{"formula": "divanadium carbide", "sg": "#162", "xc": "PET-OMAD-S (machine-learned potential)", "volume per atom [Å³ per atom]": 10.6, "measured": "V2C (Pbcn): volume 10.99 Å³/atom (diffraction)"}
{"formula": "Mn2SrSb2", "sg": "#164", "xc": "HSE06", "remark": "not the ground state; doubtful: it relaxed to a cell whose proportions differ from the given one's by over 8%", "volume per atom [Å³ per atom]": 29.6}
{"formula": "In2Sc3Y2N7", "sg": "#160", "xc": "HSE06", "volume per atom [Å³ per atom]": 12.5}
{"formula": "ordered In0.25Al0.75Se", "sg": "#186", "case": "at 4.5 GPa", "xc": "HSE06+D3(BJ)", "volume per atom [Å³ per atom]": 22.5}
{"formula": "AgPdY2", "sg": "#123", "xc": "PBEsol", "volume per atom [Å³ per atom]": 21.9}
{"formula": "Ni2LaMgP2", "sg": "#164", "xc": "N12", "volume per atom [Å³ per atom]": 15.2}
{"formula": "CuYO3", "sg": "#167", "xc": "HSEsol", "volume per atom [Å³ per atom]": 10.3}
{"formula": "rocksalt tin(II) telluride", "case": "-2.25% uniaxial strain along [001]", "xc": "LDA", "volume per atom [Å³ per atom]": 30.2, "measured": "unstrained SnTe (Fm-3m): volume 31.11 Å³/atom (diffraction)"}
{"formula": "InRuZr2", "sg": "#123", "xc": "PET-MAD-S 1.6 (machine-learned potential)", "volume per atom [Å³ per atom]": 20.1}
{"formula": "Sn2CdPbTe2Se2", "sg": "#47", "xc": "optB88-vdW", "volume per atom [Å³ per atom]": 29.9}
{"formula": "BaAuZn2Ga", "sg": "Imm2", "xc": "r2SCAN", "volume per atom [Å³ per atom]": 22.4}
{"formula": "Ta3NbRh4", "sg": "I4/mmm", "xc": "MS1", "volume per atom [Å³ per atom]": 15.4}
{"formula": "Hg4CdS4Se", "sg": "#160", "xc": "PBEsol", "volume per atom [Å³ per atom]": 25.9}
{"formula": "TaO", "sg": "P4/nmm", "xc": "PET-MAD-S 1.6 (machine-learned potential)", "volume per atom [Å³ per atom]": 11.3, "measured": "TaO (Fm-3m): volume 10.50 Å³/atom (diffraction)"}
{"formula": "PtMgO3", "sg": "#63", "xc": "LDA", "volume per atom [Å³ per atom]": 9.8}
{"formula": "Sc2Cd", "sg": "Cmcm", "xc": "r2SCAN", "volume per atom [Å³ per atom]": 22.8}
{"formula": "GaIn2Te2Se", "sg": "#164", "case": "+3% biaxial strain in the (11-20) plane", "xc": "SevenNet-0 (machine-learned potential)", "volume per atom [Å³ per atom]": 29.5}
{"formula": "ZnCu2SiS2Te2", "sg": "#5", "case": "-0.75% biaxial strain in the (001) plane", "xc": "r2SCAN", "volume per atom [Å³ per atom]": 21.7}
{"formula": "SrRuRhSi2", "sg": "I-4m2", "xc": "PBEsol", "volume per atom [Å³ per atom]": 17.6}
{"formula": "ZnCdMgSe2S", "sg": "#1", "xc": "HISS", "volume per atom [Å³ per atom]": 24.5}
{"formula": "cupric oxide", "sg": "#131", "case": "+4.5% biaxial strain in the (100) plane", "xc": "optB88-vdW", "volume per atom [Å³ per atom]": 11.6, "measured": "unstrained CuO (C2/c): volume 10.13 Å³/atom (diffraction)"}
{"formula": "SnCdK2S3Se", "sg": "#8", "xc": "PBEsol", "volume per atom [Å³ per atom]": 28.3}
{"formula": "NbCoPd", "sg": "Imm2", "xc": "r2SCAN", "volume per atom [Å³ per atom]": 14.4}
{"formula": "Ba3MoO6", "sg": "R-3", "xc": "PBEsol+U", "volume per atom [Å³ per atom]": 18.0}
{"formula": "SrPtSb-type PtBaAs", "xc": "HSE06", "volume per atom [Å³ per atom]": 26.0}
{"formula": "AlB3N4", "sg": "#215", "case": "at 16 GPa", "xc": "PET-OMat-S (machine-learned potential)", "volume per atom [Å³ per atom]": 6.8}
{"formula": "ordered AgBr0.2I0.8", "sg": "#139", "xc": "PET-MAD-S 1.6 (machine-learned potential)", "volume per atom [Å³ per atom]": 28.3}
{"formula": "Ru3Pd3Ta2Si4", "sg": "#139", "xc": "vdW-DF-cx", "volume per atom [Å³ per atom]": 13.9}
{"formula": "MgLa3Y2", "sg": "P4/mmm", "case": "-0.75% uniaxial strain along [110]", "xc": "optB88-vdW", "volume per atom [Å³ per atom]": 33.0}
{"formula": "AlInO3", "sg": "#11", "xc": "MACE-MPA-0 (machine-learned potential)", "volume per atom [Å³ per atom]": 12.9}
{"formula": "HfTe2Se", "sg": "#11", "xc": "LDA", "volume per atom [Å³ per atom]": 25.4}
{"formula": "Pd2GeO6", "sg": "#12", "xc": "r2SCAN+rVV10", "volume per atom [Å³ per atom]": 11.2}